Computed values

With PET-OMat-S (machine-learned potential), we obtain for the Be-Fe compound Be₅Fe (F4̄3m, cubic) (uniaxial [001] strain of -1.5%) a cell volume per atom of 8.2 Å3/atom.

Measurements on CdGeP2 (I-42d) find a volume of 22.15 Å³/atom (diffraction). With PBEsol, we obtain for CdGeP₂ chalcopyrite a cell volume per atom of 22.2 Å3/atom.

With TPSS, we obtain for Ag₂HfTeO₆ (R3, rhombohedral) an E_form of -1.44 eV atom⁻¹.

With r2SCAN, we obtain for Ag₃Zn₂F₇ (silver zinc fluoride) (I4/mmm, tetragonal) (under an applied pressure of 16 GPa) a calculated minimum direct energy gap of 2.055 eV.

Calculations on Nb3WSe6 (R3) with r2SCAN yield a crystal density of 7.536 g/cc, an avg. NN distance r_NN of 2.576 Å, a length of lattice vector a of 6.262 Å, a lattice constant c of 18.23 Å and an average nearest-neighbor distance at the 4-coordinate Se site of 2.602 Å.

With PBEsol, we obtain for the Zr-Co compound ZrCo₅ (P6/mmm, hexagonal) a crystal density of 8.611 g/cc, an avg. NN distance r_NN of 2.416 Å, a length of lattice vector a of 4.688 Å, a lattice constant c of 3.909 Å and a minimum Co–neighbor distance d_min of 2.344 Å.

With HSE06, we obtain for Ba2Ca2Zn2AsPBi2 (Cm) (at 6 GPa) a calculated band gap of 0.61 eV.

With PBEsol, we obtain for Pd₄S (palladium sulfide) (P4̄2₁c, tetragonal) a calculated band gap of 0.00 eV.

Calculations on Hf3Zr6Ti3Fe2Se4 (P31m) (at 3 GPa) with PBEsol+DMFT yield a largest local d moment surviving at long times in the paramagnet of 0.253 Bohr magnetons, a largest unscreened (instantaneous) d-shell local moment of 1.770 Bohr magnetons and a quasiparticle mass renormalization of 1.160.

As measured, SiO2 (cristobalite) has a formation enthalpy of -909.5 kJ/mol (298 K). With MACE-MPA-0+D3(BJ) (machine-learned potential), we obtain for SiO₂ (P6₂22, hexagonal) an E_form of -2.99 eV atom⁻¹.

Calculations on Sr3Hf2S7 (I4/mmm) with PBEsol yield an E_form of -1.82 eV atom⁻¹.

Calculations on NbAu2 (P6/mmm) (+2% biaxial strain in the (0001) plane) with PBEsol yield a near-Fermi-level density of states (DOS, window half-width ≈ 0.2 eV) of 0.324 states/eV per atom, a strain-induced change in total energy of 17.94 meV atom⁻¹ and an average in-plane stress (σ_xx + σ_yy)/2 (tensile > 0) of 8.392 GPa.